Simulation summary

| Crystal | Symmetry | Case | measured | Functional | Remark | Result |
|---|---|---|---|---|---|---|
| AgHI2 | #140 | - | - | DFT (PBEsol) | - | formation energy -0.10 eV/atom |
| Gd3RbK2S6 | #12 | - | - | DFT (LDA) | - | largest spin moment on one atom 6.910 μB |
| potassium dichloroiodate(I) | #166 | - | - | DFT (LDA) | - | theoretical band gap 1.85 eV |
| ZnSe | P42/mnm | - | ZnSe (sphalerite, F-43m): band gap 2.58 eV (at Γ) | hybrid DFT (HSE06) | - | theoretical smallest direct gap 2.568 eV |
| YZrSnC | P-6m2 | - | - | r²SCAN+SOC | - | volume 20.0 Å³/atom |
| AsCu3 | #221 | at 3 GPa | AsCu3 (P-3c1) at ambient pressure: volume 13.48 Å³/atom (diffraction) | DFT (PBEsol) | - | volume 12.3 Å³/atom |
| BaAs3 | #12 | -0.8% biaxial strain in the (001) plane | - | DFT (r2SCAN) | without LO-TO splitting | highest zone-center phonon frequency 253 cm-1 |
| SC16 gallium(III) arsenide | - | +3% uniaxial strain along [001], other dimensions held | unstrained GaAs (F-43m): highest zone-centre phonon 269.1 cm⁻¹ (polycrystal, 295 K, micro-Raman) | DFT (PBEsol) | without LO-TO splitting | highest zone-center phonon frequency 239 cm-1 |
| LaIr2B2N | #139 | +0.8% uniaxial strain along [001] | - | HSE03 | - | density of states within about 0.2 eV of the Fermi level 0.119 states/eV per atom; energy relative to the unstrained cell 0.598 meV/atom; uniaxial stress, positive in tension 2.081 GPa |
| Na3Sr3Zn3BiAs2 | #44 | - | - | r²SCANh+SOC | - | energy of mixing from NaSrZnBi and NaSrZnAs in the F-43m structure -5.710 meV/atom |
| Li2PbGeSe2S2 | Fmm2 | - | - | MS0 | - | mean electron effective mass 0.34 m_e |
| B1 barium monoxide | - | at 0.5 GPa | - | DFT (r2SCAN) | - | volume 21.1 Å³/atom |
| Pd2Au | #139 | - | - | rSCAN | - | density of states within about 0.2 eV of the Fermi level 1.280 states/eV per atom; mean Fermi velocity 3.061 10⁵ m/s |
| CsRbLi2Se2 | P4mm | - | - | DFT (LDA) | - | hole mass (harmonic mean over directions) 0.826 m_e |
| Al2NP | #156 | at 1.5 GPa | - | hybrid DFT (HSE06) | - | theoretical smallest direct gap 0.264 eV |
| Ag2GaBS4 | I-4 | - | - | PET-OMAD-S (machine-learned potential) | - | shear modulus (Hill average) 22.10 GPa; Young's modulus (Hill average) 60.84 GPa; elastic constant C11 111.9 GPa; elastic constant C12 73.13 GPa; elastic constant C13 69.75 GPa; elastic constant C33 95.01 GPa |